{"compound": "TiSi2", "space_group": "Immm", "system": "(010) surface, 8.5 Å film", "method": "RPBE", "workfunction [eV]": 4.24, "observed": "TiSi2 (Fddd): work function 4 eV (approximate mid-value of reported values)"}
{"compound": "SnCuO2", "space_group": "P4mm", "system": "sheet, 2 layers", "method": "LDA", "remark": "doubtful", "workfunction [eV]": 5.56}
{"compound": "Ta2NbC3", "space_group": "No. 71", "system": "(001) surface plane, 9.4 Å film", "method": "PBE", "workfunction [eV]": 4.00}
{"compound": "VSnH", "space_group": "No. 187", "system": "(11-20) surface plane, 4.9 Å film", "method": "revPBE", "workfunction [eV]": 3.39}
{"compound": "MnP-type NiSi", "space_group": "Pnma", "system": "(001) surface, 5.6 Å film", "method": "PBE", "workfunction [eV]": 4.34, "observed": "NiSi (Pnma): work function 4.84 eV"}
{"compound": "B2 MgLi", "space_group": "Pm-3m", "system": "(110) surface, 4.8 Å film", "method": "PBEsol", "workfunction [eV]": 3.24}
{"compound": "disilicon carbide", "space_group": "No. 44", "system": "(100) surface plane, 4.8 Å film", "method": "PBEsol", "workfunction [eV]": 5.13}
{"compound": "VMoGe4", "space_group": "No. 11", "system": "(010) surface plane, 6.9 Å film", "method": "PW91", "workfunction [eV]": 4.55}
{"compound": "distrontium copper trioxide", "space_group": "No. 71", "system": "(100) surface plane, 7.1 Å film", "method": "PBE", "workfunction [eV]": 2.62}
{"compound": "WMo2", "space_group": "No. 139", "system": "(001) surface plane, 9.4 Å film", "method": "PBEsol", "workfunction [eV]": 3.97}
{"compound": "ZrWN2", "space_group": "No. 187", "system": "(11-20) surface plane, 3.6 Å film", "method": "r2SCAN", "workfunction [eV]": 2.96}
{"compound": "AgPAsI", "space_group": "No. 25", "system": "(110) surface plane, 11.0 Å film", "method": "PBE+D3(BJ)", "remark": "doubtful: the cells may differ in a second way, such as a distortion that only some of them made, so their differences needn't come from the stated change", "workfunction [eV]": 4.78}
{"compound": "Hf2ZrCN", "space_group": "R3m", "system": "(11-20) surface, 6.5 Å film", "method": "PBEsol", "workfunction [eV]": 3.38}
{"compound": "titanium monosilicide", "space_group": "No. 65", "system": "(010) surface plane, 8.4 Å film", "method": "WC", "workfunction [eV]": 3.62}
{"compound": "Mn2IrAu", "space_group": "P4/mmm", "system": "(110) surface, 5.9 Å film", "method": "PBE", "remark": "not the ground state", "workfunction [eV]": 4.36}
{"compound": "TiVSi4", "space_group": "No. 13", "system": "(001) surface plane, 4.1 Å film", "method": "r2SCAN+rVV10", "workfunction [eV]": 3.90}
{"compound": "HfTa2Ge2Si4", "space_group": "C222", "system": "(001) surface, 6.7 Å film", "method": "WC", "workfunction [eV]": 4.55}
{"compound": "Si3CGe2", "space_group": "I-4m2", "system": "(100) surface, 7.2 Å film", "method": "PBE", "workfunction [eV]": 4.65}
{"compound": "nickel disilicide", "space_group": "No. 225", "system": "(111) surface plane, 12.4 Å film", "method": "PBE", "workfunction [eV]": 4.49, "observed": "NiSi2 (Fm-3m): work function 5.03 eV"}
{"compound": "TiRuNiGa", "space_group": "No. 99", "system": "(110) surface plane, 8.7 Å film", "method": "PBE", "workfunction [eV]": 4.49}
{"compound": "L11 NiCu", "system": "(10-10) surface plane, 3.6 Å film", "method": "PBEsol", "workfunction [eV]": 4.91}
{"compound": "Ni2CuAl3", "space_group": "Cmmm", "system": "(010) surface, 12.3 Å film", "method": "PBEsol", "workfunction [eV]": 4.67}
{"compound": "cubic tantalum(IV) carbide", "system": "(001) surface plane, 9.0 Å film", "method": "RPBE", "workfunction [eV]": 3.37, "observed": "work function 4.3 eV ((001) face, experiment quoted from Aizawa)"}
{"compound": "iron monosulfide", "system": "freestanding sheet", "method": "HSE06", "remark": "doubtful: this k-mesh is coarse for a metal", "workfunction [eV]": 4.95}
{"compound": "γ-TiCu", "space_group": "No. 129", "system": "(100) surface plane, 7.8 Å film", "method": "RPBE", "workfunction [eV]": 3.39}
{"compound": "TiSnS2Se2", "space_group": "No. 12", "system": "freestanding sheet, 1 layer", "method": "optB88-vdW", "workfunction [eV]": 6.06}
{"compound": "β-elemental tin", "system": "(110) surface plane, 4.1 Å film", "method": "LDA", "workfunction [eV]": 4.71, "observed": "Sn (β, tetragonal, I41/amd): work function 4.38 eV (photoelectric)"}
{"compound": "RhIrO4", "space_group": "No. 65", "system": "(010) surface plane, 6.4 Å film", "method": "PW91", "workfunction [eV]": 6.32}
{"compound": "MoNi3", "space_group": "No. 59", "system": "(100) surface plane, 4.2 Å film", "method": "PW91", "workfunction [eV]": 4.87}
{"compound": "rock-salt lutetium monobismuthide", "space_group": "No. 225", "system": "(001) surface plane, 9.2 Å film", "method": "PBEsol", "workfunction [eV]": 3.89}
{"compound": "Ni2GaBi", "space_group": "Pmc21", "system": "(010) surface, 6.0 Å film", "method": "RPBE", "workfunction [eV]": 3.63}
{"compound": "η-AuSn4", "space_group": "No. 68", "system": "(001) surface plane, 9.8 Å film", "method": "r2SCAN", "workfunction [eV]": 4.45}